DFT results

1. tetragonal C$_2$NbTa (No. 123): r2SCAN atomic volume 11 Å3/atom
2. half-Heusler PtSbSc: r2SCAN atomic volume 21 Å3/atom
3. trigonal C$_5$GeSn$_2$ (No. 156): PET-OMat-S (machine-learned potential) atomic volume 13 Å3/atom
4. rhombohedral Ge$_2$SSe (No. 166): PBEsol atomic volume 20 Å3/atom
5. cubic RbPbBr$_3$ (rubidium lead bromide) (No. 221), at 2 GPa: PET-OMat-S (machine-learned potential) atomic volume 39 Å3/atom
6. orthorhombic C$_3$GePb$_3$Sn (No. 25), -2.25% uniaxial strain along [100]: r2SCAN atomic volume 21 Å3/atom
7. hexagonal HfOsSi (No. 189): PBEsol atomic volume 15 Å3/atom
8. SnTeO4 (Cmmm): SevenNet-0 (machine-learned potential) atomic volume 14 Å3/atom
9. monoclinic AlGa$_2$InO$_6$ (No. 8): PBEsol atomic volume 11 Å3/atom
10. ZrTiSi2 (P21/m), -1% biaxial strain in the (100) plane: PET-OMat-S (machine-learned potential) atomic volume 16 Å3/atom
11. ZB gallium arsenide, -2.4% biaxial strain in the (001) plane: PBE+D2 atomic volume 22 Å3/atom; vs lab value: unstrained GaAs (F-43m): volume = 22.59 Å³/atom (diffraction)
12. hexagonal AsBrNi$_2$ (No. 187), at 5 GPa: WC atomic volume 15 Å3/atom
13. Pb5SSe4 (Immm): PET-MAD-S 1.6 (machine-learned potential) atomic volume 29 Å3/atom
14. orthorhombic AsCa$_2$Li$_2$Sb (No. 25): PBE atomic volume 24 Å3/atom
15. tetragonal PPbTeY (No. 123): MACE-MPA-0 (machine-learned potential) atomic volume 29 Å3/atom
16. trigonal HgSSeZn (No. 156): MACE-MPA-0 (machine-learned potential) atomic volume 25 Å3/atom